With LDA, we obtain for Mg3GaAlO6 [#160] (remark: doubtful) a directionally averaged hole effective mass (harmonic mean) of 2.829 m0.

With Stillinger-Weber (force field), we obtain for Hg2STe [#115] (+1% biaxial strain parallel to (001), zero out-of-plane strain) an E_strained − E_unstrained of 1.912 meV atom⁻¹ and an average in-plane stress (σxx + σyy)/2 (tensile > 0) of 1.043 GPa.

With PET-OMAD-S (machine-learned potential), we obtain for HfTi2W3N6 [P3m1] (+2% biaxial strain in the (0001) plane, other dimensions held) an E_strained − E_unstrained of 16.03 meV atom⁻¹ and an average in-plane stress (σxx + σyy)/2 (tensile > 0) of 12.17 GPa.

Calculations on SnGe4Si [C2] with PBEsol yield an average volume per atom of 21 Å3/atom.

With optB88-vdW, we obtain for LaB2 [#191] (remark: without LO-TO splitting) a highest phonon wavenumber at q = 0 (without LO–TO splitting) of 589 cm⁻¹.

With GW (G0W0@PBE), we obtain for 2H-tungsten(IV) selenide [#194] (under biaxial strain of -0.75% in the (0001) plane) a calculated band gap Eg of 1.4 eV. In the lab, unstrained WSe2 (layer-type, P63/mmc) shows a band gap of 1.2 eV.

Calculations on InGaAlAs3 [#8] (uniaxial strain ∥ [001]: +1%, transverse dimensions constant) with GFN1-xTB (tight binding) yield an E_strained − E_unstrained of 0.579 meV atom⁻¹ and an axial stress under uniaxial loading (tensile positive) of 0.772 GPa.

With rigid-ion Morse (force field), we obtain for SnGe3O8 [#47] an average volume per atom of 10 Å3/atom.

Calculations on Ga4TeSe3 [#156] (pressurized to 1 GPa) with PBEsol+D3(BJ) yield a directionally averaged hole effective mass (harmonic mean) of 0.121 m0.

Calculations on Bi4S3Te3 [R3m] (-0.5% biaxial strain in the (0001) plane) with MACE-MPA-0+D3(BJ) (machine-learned potential) yield an E_strained − E_unstrained of 0.304 meV atom⁻¹ and an average in-plane stress (σxx + σyy)/2 (tensile > 0) of -0.338 GPa.

With optB88-vdW, we obtain for InGaPAs [#6] (remark: doubtful: the gap is so narrow that the bands may be crossed or inverted) a calculated minimum direct energy gap of 0.045 eV.

Calculations on CuAl7 [#12] with MACE-MPA-0 (machine-learned potential) yield an average volume per atom of 16 Å3/atom.

With PBE, we obtain for AgNSe3 [R3c] an average volume per atom of 22 Å3/atom.

With PET-OMat-S (machine-learned potential), we obtain for beta-MoSi2 [P6222] (+1% biaxial strain in the (0001) plane) a lowest ω_opt(Γ) (< 0 if imaginary) of 176.9 cm⁻¹.

With HSE06, we obtain for ZrSSe [#156] a calculated band gap Eg of 1.1 eV. Measurements on ZrSSe (alloy, P-3m1) find a band gap of 1.32 eV (optical absorption).

Calculations on NaNbO2S [#123] with PET-OMat-S (machine-learned potential) yield a C44 of 41.82 GPa, a Poisson's ratio (Voigt–Reuss–Hill average) of 0.259, a longitudinal sound speed in the polycrystalline material of 7.798 km s⁻¹, a polycrystalline transverse sound velocity of 4.450 km s⁻¹ and a Debye temperature from elastic constants of 585.5 K.

With PBEsol, we obtain for Mg3Cd2O5 [#139] (under biaxial strain of -1.2% in the (100) plane) a unit-cell edge length c of 21.97 Å, a density of 5.699 g/cm^3, an average nearest-neighbor distance ⟨dNN⟩ of 2.146 Å, a minimum first-shell coordination distance d_min of Mg of 2.026 Å, a largest Mg–ligand distance in the first coordination shell of 2.240 Å and a strain perpendicular to the (100) plane of 0.943 %.

With r2SCAN, we obtain for Na6ZnSb2 [#12] an average volume per atom of 28 Å3/atom.

With TPSS, we obtain for cubic perovskite calcium titanium trioxide a calculated minimum direct energy gap of 2.420 eV. In the lab, CaTiO3 (orthorhombic perovskite, Pnma) shows a smallest direct gap of 3.5 eV (Gamma-Gamma, approximate).

With r2SCAN, we obtain for Hf4C3Si [#194] (remark: doubtful) an average DOS within approximately ±0.4 eV of the Fermi level of 0.186 states/eV per atom.

With PBE, we obtain for Hf2ZrTiO8 [#8] (under biaxial strain of -1% in the (010) plane) an electron effective mass m* of 1.00 m0.

Calculations on K2Be2AsBi [#187] with PBEsol yield an average volume per atom of 26 Å3/atom.

With GW (G0W0@PBE), we obtain for MgHgCl4 [#115] (pressurized to 1 GPa) a calculated minimum direct energy gap of 3.981 eV.

Calculations on S2SiO6 [#14] with LDA yield a calculated band gap Eg of 5.2 eV.